DFT results

| Formula | Space group | Case | Functional | Remark | Result | measured |
|---|---|---|---|---|---|---|
| Fe2PtPdNi2 | P2/m | +1.5% [001]/[010] shear strain | DFT-PBE | - | DOS near EF (about ±0.2 eV) 0.865 states/eV per atom; spin polarisation of the electronic states near the Fermi level -57.90 %; largest local spin magnetic moment μ_spin 2.901 μ_B; energy relative to the unstrained structure 0.565 meV/atom; stress in shear 0.933 GPa | - |
| Cu3In2GaSe6 | P-4m2 | -1% isotropic strain within the (001) plane | SevenNet-0 (machine-learned potential) | - | energy relative to the unstrained structure 0.836 meV/atom; mean biaxial stress (tension positive) -0.547 GPa | - |
| Bi2Sr2CaCu2O8 | I4/mmm | P = 1.5 GPa | AM05 | - | computed band-gap energy 0.00 eV | - |
| CuCr2Se4 | Fd-3m | -0.8% strain applied along the [001] axis | DFT-PBEsol | - | calculated density 6.025 g/cm3; average nearest-neighbor distance 2.380 angstrom; shortest Cu nearest-neighbour distance 2.341 angstrom; longest Cu–X distance (X = first-shell neighbor) 2.341 angstrom; mean transverse strain ε_trans 0.278 % | unstrained CuCr2Se4 (spinel, Fd-3m): density = 5.818 g/cm³ (ceramic, X-ray density) |
| NiCu | C2/m | +1.2% strain applied along the [010] axis | DFT (LDA) | - | average volume per atom 10.5 Å^3/atom | - |
| HfO2 | P42/nmc | - | DFT-PBE | - | softest optical mode frequency at q = 0 (negative if unstable) 41.66 1/cm; one-third of the trace of the high-frequency dielectric tensor 5.024 | HfO2 (phase not stated): electronic permittivity = 4 (refractive index squared) |
| TaNbCo3Ga | P-6m2 | - | DFT-PBE | - | average volume per atom 13.3 Å^3/atom | - |
| Sc4YN5 | I4/mmm | -0.5% strain applied along the [001] axis | DFT-PBEsol | - | DOS near EF (about ±0.2 eV) 0.029 states/eV per atom; energy relative to the unstrained structure 0.371 meV/atom; uniaxial stress (+ tensile, − compressive) -1.883 GPa | - |
| lanthanum scandium oxide | P3m1 | - | AM05 | - | computed band-gap energy 3.57 eV | LaScO3 (Pnma): band gap = 6.0 eV (onset of optical conductivity) |
| cuprite-type argentous oxide | - | - | PBEsol+D3 | - | average volume per atom 17.5 Å^3/atom | volume = 17.98 Å³/atom (diffraction) |
| 2H-gallium(III) phosphide | - | - | DFT-PBE | doubtful | one-third of the trace of the high-frequency dielectric tensor 10.34; zero-frequency electronic refractive index (directional average) 3.215 | GaP (zincblende, F-43m): electronic permittivity = 9.036, refractive index = 3.32 (at 299792 nm, at 1 THz) |
| GaAl3O6 | R-3 | R-3 ordering, 50% unlike pairs | PW91 | doubtful: it includes the strain energy of another functional's geometry | formation energy from the elements -2.72 eV atom⁻¹ | - |
| HfZr2Ti3N6 | Cm | -3% isotropic strain within the (001) plane | DFT-r2SCAN | - | average volume per atom 10.3 Å^3/atom | - |
| titania | P3_121 | -0.5% strain applied along the [0001] axis | DFT-PBE | - | mean transverse strain ε_trans 0.219 % | - |
| LaPdGa2 | Cmmm | at 9 GPa | rev-vdW-DF2 | - | DOS near EF (about ±0.2 eV) 0.617 states/eV per atom | - |
| RuIrO4 | P-421m | +3% biaxial strain in the (110) plane, other dimensions held | DFT-r2SCAN | - | average nearest-neighbor distance 1.991 angstrom; shortest O nearest-neighbour distance 1.955 angstrom; longest O–X distance (X = first-shell neighbor) 2.057 angstrom | - |